DFT results

Al2NP in R3m, -1% uniaxial deformation along [1-100] by PBEsol → average volume per atom 15 A^3/atom
Ga3YN4 in P-43m by GFN1-xTB (tight binding) → average volume per atom 12 A^3/atom
WSeTe in P3m1, -3.6% equibiaxial strain in (0001) by PBE+rVV10L → computed energy gap 0.2 eV
wurtzite BN, +1% uniaxial deformation along [11-20] by HSE06@PBE → computed energy gap 6.6 eV; vs measured: unstrained BN (hexagonal, P63/mmc): band gap = 6.4 eV (approximate)
Ga5VTi in Pmc21 by PW91 → electronic density of states near the Fermi level (within about 0.4 eV) 0.493 states/eV per atom
SrSnO3 in R-3, -3% uniaxial strain along [0001] by MACE-MPA-0 (machine-learned potential) → average volume per atom 15 A^3/atom; vs measured: unstrained SrSnO3 (Pnma): volume = 13.07 Å³/atom (diffraction)
MoWS4 in P-6m2, +1.5% uniaxial deformation along [0001] by r2SCAN+D3(BJ) → a 3.167 angstrom, unit-cell parameter c 12.54 angstrom, density 6.217 g/cm3, mean nearest-neighbor separation 2.403 angstrom, shortest S–X distance (X in the first shell) 2.401 angstrom, longest S–X distance (X = first-shell neighbor) 2.406 angstrom
MnLiF3 in P6322 by r2SCAN → magnetic moment per atom 0.0 μ_B/atom
PbCdPF in P4/nmm by r2SCAN+rVV10+SOC → reciprocal of the direction-averaged inverse hole effective mass 0.619 m_0, C11 118.8 GPa, C12 40.12 GPa, C13 44.69 GPa, C33 77.81 GPa
FePdNi in Imm2, -3% uniaxial strain along [010] by EAM (force field) → average volume per atom 13 A^3/atom
TlAg in P4/mmm by LDA → density 12.53 g/cm3, mean nearest-neighbor separation 3.012 angstrom, a 3.281 angstrom, unit-cell parameter c 3.843 angstrom, avg. NN distance at the Tl site (12 neighbors) 3.102 angstrom
LuF3 in P-3m1, +1.2% equibiaxial strain in (0001) by PET-MAD-S 1.6 (machine-learned potential) → strain energy 2.576 meV/atom, average in-plane stress (tensile positive) 2.435 GPa